Calculated properties

chalcopyrite BeSiN2 (space group I-42d) by r²SCAN (remark: without LO-TO splitting) -> highest zone-center phonon frequency 902 cm-1
chalcopyrite AgAlSe2, 1.5 GPa by r²SCAN -> lattice constant a 5.963 Å, lattice constant c 10.81 Å, density 5.058 g/cm³, mean distance to the nearest neighbour 2.446 Å, shortest distance from Se to its first shell of neighbours 2.382 Å, longest distance from Se to its first shell of neighbours 2.639 Å; vs measured: AgAlSe2 (I-42d) at ambient pressure: a = 5.968 Å; AgAlSe2 (chalcopyrite, I-42d) at ambient pressure: density = 5.07 g/cm³ (X-ray)
CdZn3Se4 (space group P-4m2), -1.5% biaxial strain in the (110) plane by CHGNet 0.3.0 (machine-learned potential) -> energy relative to the unstrained cell 1.618 meV/atom, mean in-plane stress, positive in tension -0.616 GPa
LiRhNiIn intermetallic (space group F-43m) by PBEsol (remark: without LO-TO splitting) -> highest zone-center phonon frequency 397 cm-1
Ru2NiAl3 intermetallic (space group Cmmm) by HSE06 -> density of states within about 0.2 eV of the Fermi level 0.173 states/eV per atom
NiGaO3 (nickel gallium oxide) (space group P6_3/mmc) by PBEsol -> density of states within about 0.2 eV of the Fermi level 0.254 states/eV per atom, spin polarisation near the Fermi level 99.14 %, largest spin moment on one atom 0.767 μB
Ti8PbGe3 (titanium lead germanide) (space group Imm2), 5 GPa by PBEsol -> lowest optical phonon at the zone centre (negative if imaginary) 92.27 cm⁻¹
ZrW2N3 (zirconium tungsten nitride) (space group Cm) by PBEsol -> calculated band gap 0.00 eV
Na4AuI2Cl (space group P2/m) by HSE06 -> calculated band gap 2.96 eV
MgZn4S2Se3 (space group R3m) by PBEsol (remark: without LO-TO splitting) -> highest zone-center phonon frequency 351 cm-1
ScInAl2N4 (space group R-3m) by PBEsol -> formation energy -1.08 eV/atom
PtPd (space group P-6m2) by r²SCAN -> elastic constant C13 153.0 GPa, elastic constant C33 319.3 GPa, elastic constant C44 23.98 GPa, Poisson's ratio (Hill average) 0.405, longitudinal speed of sound in a polycrystal 4.178 km/s, transverse speed of sound in a polycrystal 1.667 km/s
ZrV5 (space group Cmmm) by PBEsol+DMFT -> largest lasting moment of a d shell in the paramagnet 0.725 μB, largest instantaneous moment of a d shell 2.030 μB, mass enhancement of the quasiparticles 1.424
Mg2VO3 (magnesium vanadium oxide) (space group Immm) by WC -> calculated band gap 1.06 eV
CsSnGaF6 (cesium tin gallium fluoride) (space group P1), uniaxial ε_[001] = -3.6%, ε_⊥ = 0 by HSE06 (remark: doubtful: this method may have relaxed the cell to another structure than the given one; without LO-TO splitting) -> highest zone-center phonon frequency 572 cm-1
NbPd2 (space group Immm) by PBEsol -> formation energy -0.46 eV/atom
KNaYScSe4 (space group P2/m) by PET-OMAD-S (machine-learned potential) -> lowest optical phonon at the zone centre (negative if imaginary) 71.21 cm⁻¹
LiZn2ScSe4 (lithium zinc scandium selenide) (space group I-42m), 1.5 GPa by r²SCAN -> lattice constant a 5.689 Å, lattice constant c 11.68 Å, density 4.381 g/cm³, mean distance to the nearest neighbour 2.468 Å, shortest distance from Li to its first shell of neighbours 2.490 Å, longest distance from Li to its first shell of neighbours 2.490 Å
SnAs2Se4 (space group R-3m) by HSE06 -> mean electron effective mass 0.15 m_e
RaPbTeO6 (space group P312) by mTASK (remark: doubtful) -> hole mass (harmonic mean over directions) 2.736 m_e
Ag2PtCuAl2 intermetallic (space group C2) by PBEsol -> elastic Debye temperature 280.1 K
SrOBr (space group C2/m) by rSCAN (remark: doubtful: it includes the strain energy of another functional's geometry) -> formation energy -2.26 eV/atom
Ta2Mn3Si (space group R-3m) by PBEsol -> formation energy -0.49 eV/atom
CsIF6 (space group R-3), ε_biax = +2% in the (10-10) plane by GW (G0W0@HSE06) -> calculated band gap 7.45 eV
TiSiO4 (space group P2/c) by WC -> mean electron effective mass 1.52 m_e
Fr2Au2SeS (space group Amm2) by PET-MAD-S 1.6 (machine-learned potential) (remark: doubtful: it relaxed to a cell whose proportions differ from the given one's by over 8%) -> volume 37.4 Å³/atom
Cs2AgBr (cesium silver bromide) (space group R3m) by PBEsol -> formation energy -0.80 eV/atom
MgYScPd2 intermetallic (space group I-4m2) by SevenNet-0 (machine-learned potential) -> elastic constant C11 76.26 GPa, elastic constant C12 77.68 GPa, elastic constant C13 71.48 GPa, elastic constant C33 134.6 GPa, elastic constant C44 16.38 GPa
LuAg2Al intermetallic (space group Fm-3m) by r²SCAN+SOC -> density of states within about 0.2 eV of the Fermi level 0.331 states/eV per atom, mean Fermi velocity 7.383 10⁵ m/s
TlBiS2 (thallium bismuth sulfide) (space group R-3m), 1 GPa by rev-vdW-DF2 -> calculated smallest direct gap 0.294 eV; vs measured: TlBiS2 (R-3m) at ambient pressure: band gap = 0.4 eV
CaSr3S4 (space group P4/mmm) by LDA -> elastic constant C13 19.99 GPa, elastic constant C33 141.2 GPa, elastic constant C44 28.23 GPa, Poisson's ratio (Hill average) 0.237, longitudinal speed of sound in a polycrystal 5.551 km/s, transverse speed of sound in a polycrystal 3.260 km/s
Sr3VAsO8 (space group R3m) by RPA@r²SCAN -> formation energy -2.82 eV/atom